When trigonal ordered MoS₀.₈Se₁.₂ in P3̄m1 is calculated with WC, the electronic DOS in a window of about ±0.4 eV centered on the Fermi energy is 0.433 states/eV per atom.
When monoclinic Ag₂Co₂MnMg in P2₁/m (-2.25% axial strain in the [001] direction) is calculated with PBEsol, the electronic DOS in a window of about ±0.4 eV centered on the Fermi energy is 0.947 states/eV per atom, the spin polarisation in the vicinity of the Fermi level is -20.14 %, the largest local spin magnetic moment μ_spin is 2.758 μB, the energy difference ΔE with respect to the unstrained lattice is 1.247 meV per atom and the uniaxial normal stress (compression negative) is -1.286 GPa.
When orthorhombic In₃PSb₂ in Fmm2 is calculated with PBE (remark: doubtful: the cell's symmetry or starting geometry may have kept it from a lower structure), the electronic DOS in a window of about ±0.4 eV centered on the Fermi energy is 0.553 states/eV per atom and the energy relative to the I4/mmm ordering is -0.020 meV per atom.
When NbWMo2S8 in Imm2 (+3% biaxial strain in the (010) plane) is calculated with PBE+D3(BJ) (remark: doubtful), the electronic DOS in a window of about ±0.4 eV centered on the Fermi energy is 0.223 states/eV per atom.
When tetragonal Ta₂La₃N₃O₄ in I4̄m2 is calculated with r2SCAN, the electronic DOS in a window of about ±0.4 eV centered on the Fermi energy is 0.257 states/eV per atom.
When LaAl3C3 in P63/mmc is calculated with BLYP, the electronic DOS in a window of about ±0.4 eV centered on the Fermi energy is 0.154 states/eV per atom.
We ran LDA on cubic PtPd in Fd3̄m (remark: doubtful) and found that its electronic DOS in a window of about ±0.4 eV centered on the Fermi energy is 1.529 states/eV per atom.
When monoclinic ordered CoGe₀.₂₅Si₀.₇₅ in P2₁ (pressure: 7.5 GPa) is calculated with PBEsol, the electronic DOS in a window of about ±0.4 eV centered on the Fermi energy is 0.363 states/eV per atom.
When hexagonal NbTa₅C₆ in P6̄ (pressure: 3 GPa) is calculated with rSCAN, the electronic DOS in a window of about ±0.4 eV centered on the Fermi energy is 0.437 states/eV per atom.
We ran rev-vdW-DF2 on Chevrel phase CaMo₆S₈ (+1.6% strain along [0001], no Poisson relaxation) (remark: doubtful) and found that its electronic DOS in a window of about ±0.4 eV centered on the Fermi energy is 0.460 states/eV per atom.
When Fe5B2P in I4/mcm (+3% biaxial strain in the (001) plane) is calculated with rev-vdW-DF2, the electronic DOS in a window of about ±0.4 eV centered on the Fermi energy is 0.987 states/eV per atom, the spin polarisation in the vicinity of the Fermi level is -40.37 % and the largest local spin magnetic moment μ_spin is 1.895 μB. In the lab, unstrained Fe5B2P (tetragonal, I4/mcm) shows an ordered moment of 1.73 μB (for Fe, magnetization).
When Co2Pt5NiSi8 in Cm is calculated with PBEsol, the electronic DOS in a window of about ±0.4 eV centered on the Fermi energy is 0.252 states/eV per atom.
When monoclinic Cr₂Ta₅WN₈ in C2/m (ferromagnetic order) is calculated with PBE, the electronic DOS in a window of about ±0.4 eV centered on the Fermi energy is 0.424 states/eV per atom, the spin polarisation in the vicinity of the Fermi level is -0.98 % and the largest local spin magnetic moment μ_spin is 0.723 μB.
We ran PBE on orthorhombic NbW₂TiO₈ in Pmmm (+3% strain along [010], no Poisson relaxation) and found that its electronic DOS in a window of about ±0.4 eV centered on the Fermi energy is 0.500 states/eV per atom, its energy difference ΔE with respect to the unstrained lattice is 17.14 meV per atom and its uniaxial normal stress (compression negative) is 15.26 GPa.
When orthorhombic HfSi (hafnium monosilicide) in Cmcm is calculated with WC, the electronic DOS in a window of about ±0.4 eV centered on the Fermi energy is 0.363 states/eV per atom.
When monoclinic Ni₃PtGe₂Si₂ in Pm is calculated with LDA, the electronic DOS in a window of about ±0.4 eV centered on the Fermi energy is 0.301 states/eV per atom.
When Zr4O7Te in Pmm2 (+2.4% uniaxial strain along [010]) is calculated with r2SCAN+rVV10, the electronic DOS in a window of about ±0.4 eV centered on the Fermi energy is 0.060 states/eV per atom.
We ran PBE on orthorhombic ordered HfMo₀.₅W₀.₅Si₄ in C222 (at the lattice parameters of Ti₂MoWSi₈) and found that its electronic DOS in a window of about ±0.4 eV centered on the Fermi energy is 0.298 states/eV per atom.
We ran LDA on monoclinic W₃NbS₅Se₃ in Pm (remark: doubtful) and found that its electronic DOS in a window of about ±0.4 eV centered on the Fermi energy is 0.264 states/eV per atom.
When tetragonal Ti₂PdGeSi₂ in P4mm (pressure: 4 GPa) is calculated with PBEsol, the electronic DOS in a window of about ±0.4 eV centered on the Fermi energy is 0.747 states/eV per atom.
We ran PBE on monoclinic GaAlNSb in Pc and found that its electronic DOS in a window of about ±0.4 eV centered on the Fermi energy is 0.117 states/eV per atom.
We ran PBE on Ir2NbMoO8 in Pm (remark: doubtful) and found that its electronic DOS in a window of about ±0.4 eV centered on the Fermi energy is 0.436 states/eV per atom and its largest local spin magnetic moment μ_spin is 1.410 μB.
We ran PBEsol on tetragonal Cu₂SiO₄ in I4₁/amd (-0.75% axial strain in the [001] direction) (remark: doubtful) and found that its electronic DOS in a window of about ±0.4 eV centered on the Fermi energy is 0.273 states/eV per atom and its uniaxial normal stress (compression negative) is -0.383 GPa.
We ran SCAN on monoclinic CrNb₃Hf₃N₇ in Cm (ε_biax = +1.5% in the (010) plane) and found that its electronic DOS in a window of about ±0.4 eV centered on the Fermi energy is 0.251 states/eV per atom, its energy difference ΔE with respect to the unstrained lattice is 7.595 meV per atom and its average of the two in-plane principal stresses (tension taken as positive) is 7.039 GPa.